When a freestanding sheet of VCrCl₆ (+1.5% biaxial strain in its plane) is calculated with PBEsol, the total magnetic moment per atom is 0.6 μ_B/atom.

Experiment gives CoFe (Pm-3m) a net moment of 2.42 μB/atom (at room temperature, by vibrating sample magnetometry, on an annealed powder). We ran PBEsol on hexagonal CoFe (No. 187) (+6.75% shear strain between [0001] and [11-20]) (remark: not the ground state) and found that its total magnetic moment per atom is 2.0 μ_B/atom.

When orthorhombic RuCo₃Ag₂ (No. 47) (on the lattice of RuCo3Ni2) is calculated with PBEsol, the total magnetic moment per atom is 0.8 μ_B/atom.

When orthorhombic CuFeF₄ (No. 65) is calculated with PBE, the total magnetic moment per atom is 0.8 μ_B/atom.

When Fe2CoPd (Pmmm) (-1.5% biaxial strain in the (010) plane, other dimensions held) is calculated with PBEsol, the total magnetic moment per atom is 1.9 μ_B/atom.

We ran PBE+U on CaNi4O7 (C2/c) and found that its total magnetic moment per atom is 0.0 μ_B/atom.

When monoclinic Cs₂V₂OF₁₀ (No. 13) is calculated with r²SCAN, the total magnetic moment per atom is 0.0 μ_B/atom.

We ran PBE on Mg2Fe5GeC2 (P4/mbm) and found that its total magnetic moment per atom is 0.0 μ_B/atom.

When orthorhombic Mn₂FeCo (No. 47) is calculated with r²SCAN, the total magnetic moment per atom is 1.7 μ_B/atom.

When monoclinic LiNi₂P₂O₈ (No. 14) is calculated with r²SCAN, the total magnetic moment per atom is 0.2 μ_B/atom.

We ran PBE on Eu2OTe (R-3m) (+2.4% uniaxial strain along [11-20], other dimensions held) and found that its total magnetic moment per atom is 3.5 μ_B/atom.

When LiCrNbO4 (Imma) is calculated with revPBE, the total magnetic moment per atom is 0.4 μ_B/atom.